rVV10 gives CoS (P4/nmm, no. 129) a volume per atom of 16.3 A^3/atom. Experiment gives CoS (P63/mmc) a volume of 12.66 Å³/atom (diffraction).
PET-OMAD-S (machine-learned potential) gives TiPt$_{2}$Cu (I4/mmm, no. 139) a volume per atom of 14.0 A^3/atom.
HSE gives Ge3Si3C2 (Pmm2) (at 4.5 GPa) a volume per atom of 15.3 A^3/atom.
GGA-PBEsol gives SrSnTeO6 (P312) a volume per atom of 14.6 A^3/atom.
optB86b-vdW gives ScTiGe (P4/nmm, no. 129) a volume per atom of 18.4 A^3/atom.
r²SCAN+rVV10 gives Ag$_{3}$ZrF$_{7}$ (Cm, no. 8) a volume per atom of 14.0 A^3/atom.
AM05 gives ilmenite-type MgGeO3 (R-3) (-3% uniaxial strain along [0001]) a volume per atom of 9.6 A^3/atom. When unstrained MgGeO3 (R-3) is measured, the volume is 9.67 Å³/atom (diffraction).
r²SCAN+D4 predicts that MgBi$_{2}$O$_{6}$ (P$\bar{3}$1m, no. 162) has a volume per atom of 12.8 A^3/atom.
HSE gives Ra$_{2}$Be$_{4}$As$_{3}$P (Amm2, no. 38) a volume per atom of 20.0 A^3/atom.
GGA-PBEsol gives TaNb$_{2}$Mn$_{3}$Co$_{3}$Ga$_{3}$ (Imm2, no. 44) a volume per atom of 12.7 A^3/atom.
LDA predicts that VRuRhPt (Pmmm, no. 47) has a volume per atom of 13.3 A^3/atom.
r²SCAN+rVV10 gives Na$_{2}$MnSnS$_{4}$ (I$\bar{4}$, no. 82) (+2% isotropic strain within the (001) plane) (remark: doubtful: it relaxed to a cell whose proportions differ from the given one's by over 8%) a volume per atom of 24.4 A^3/atom.
GGA-PBEsol predicts that Ca$_{2}$SiGe$_{3}$O$_{10}$ (P$\bar{1}$, no. 2) has a volume per atom of 11.0 A^3/atom.
r²SCAN+SOC predicts that ScInZr2N4 (Cmmm) has a volume per atom of 12.1 A^3/atom.
HISS gives Pd$_{2}$Sn$_{3}$ (P$\bar{3}$m1, no. 164) a volume per atom of 21.1 A^3/atom.
HSE gives La$_{2}$AgAuIn$_{2}$Ga$_{4}$ (C2, no. 5) (-1.6% isotropic strain within the (001) plane) a volume per atom of 21.8 A^3/atom.
GFN1-xTB (tight binding) gives InAl$_{2}$P$_{3}$ (Imm2, no. 44) (+1.2% isotropic strain within the (001) plane) a volume per atom of 23.2 A^3/atom.
LDA gives ordered Ga$_{0.5}$Al$_{0.5}$As (P3m1, no. 156) (+1.5% isotropic strain within the (0001) plane) a volume per atom of 22.7 A^3/atom.
GGA-PBEsol predicts that MgZnGeSe4 (I-4) has a volume per atom of 25.4 A^3/atom.
HSEsol gives NiGeO$_{3}$ (R$\bar{3}$, no. 148) a volume per atom of 9.3 A^3/atom.
r²SCAN+rVV10 predicts that MnPt$_{8}$ (I4/mmm, no. 139) has a volume per atom of 15.0 A^3/atom.
PET-MAD-S 1.6 (machine-learned potential) predicts that Ag$_{2}$ZnSiO$_{4}$ (Pc, no. 7) (-1.5% isotropic strain within the (001) plane) has a volume per atom of 12.8 A^3/atom. As measured, unstrained Ag2ZnSiO4 (Pc) has a volume of 12.98 Å³/atom (diffraction).
r²SCAN+rVV10 predicts that Tl$_{2}$HSeBr (P2$_{1}$/m, no. 11) has a volume per atom of 26.9 A^3/atom.
SevenNet-0+D3(BJ) (machine-learned potential) predicts that MgGeP$_{2}$O$_{8}$ (C2/m, no. 12) (ε_[001] = +2%, uniaxial) has a volume per atom of 10.7 A^3/atom.